First-principles data

crystal, symmetry, system, functional, remark, calculated band gap [eV], experiment
tetragonal NpAsS, P4/nmm, +0.5% biaxial strain in the (001) plane, hybrid DFT (HSE06), -, 0.00, -
monoclinic NbSn3S2Se6, P2/m, -, PBEsol+DMFT, -, 0.00, -
tetragonal Ca2PbO4, I4/mmm, -, hybrid DFT (HSE06), -, 2.84, "Ca2PbO4 (orthorhombic, Pbam): band gap 2.94 eV (powder)"
Sr2Co3O5, Cmmm, -, PBEsol+DMFT, -, 1.56, -
triclinic CuAg3Cd2Ge2S2Te6, P1, at 4 GPa, hybrid DFT (HSE06), -, 1.03, -
CaAlCl6, Fm-3m, -, HSE03, -, 0.00, -
hexagonal Nb3GaC2, P6_3/mmc, -, DFT (r2SCAN), -, 0.00, -
rhombohedral In5N2As2Sb, R3m, -, hybrid DFT (HSE06), -, 0.00, -
triclinic C28H24N2O4S4, P-1, at 0.5 GPa, HSE06+D3(BJ), -, 1.84, -
B19 WIr, -, +2.4% uniaxial strain along [001], hybrid DFT (HSE06), -, 0.00, -
rhombohedral CrHgO2, R-3m, spins parallel, hybrid DFT (HSE06), -, 0.00, -
triclinic C3H7PO2, P-1, -, HSE06+D3, -, 5.67, -
orthorhombic Al8P7As, Fmm2, -, mBJ, -, 2.29, -
Cd4SiGe3N8, P-4, -, DD-r2SCANH, -, 2.59, -
UFe2Ge2, I4/mmm, +1% uniaxial strain along [001], DFT (PBEsol), -, 0.00, "unstrained UFe2Ge2 (ThCr2Si2 type, I4/mmm): band gap 0 eV (a metal, no gap)"
hexagonal Hf6NiGa2, P-62m, -0.5% uniaxial strain along [0001], DFT (r2SCAN), -, 0.00, -
ZrTiO4, P-421m, "+2% uniaxial strain along [001], other dimensions held", RS-DDH, -, 3.80, "unstrained ZrTiO4 (alloy, Pbcn): band gap 3.65 eV (diffuse reflectance at room temperature)"
monoclinic Sr4Ni3PdIn4, Pm, +2% biaxial strain in the (010) plane, MGGAC, -, 0.00, -
orthorhombic Ba3BiAs4, Immm, +1.5% uniaxial strain along [001], optB88-vdW, -, 0.00, -
orthorhombic CSe2, Cmce, at 6 GPa, mBJ, -, 1.01, -
tetragonal Sr3Fe2O4F2, I4/mmm, -, hybrid DFT (HSE06), "doubtful: the run may have ended in a false, metastable or unconverged electronic or spin state", 0.00, -
rhombohedral Pb2ScBiO6, R-3, +0.75% uniaxial strain along [0001], optPBE-vdW, -, 1.64, -
monoclinic LiAlSiGeO6, P2, -0.5% biaxial strain in the (010) plane, PBE0, -, 7.05, -
rhombohedral Ge6Si3C, R3m, "+2.4% biaxial strain in the (0001) plane, other dimensions held", vdW-DF, -, 0.00, -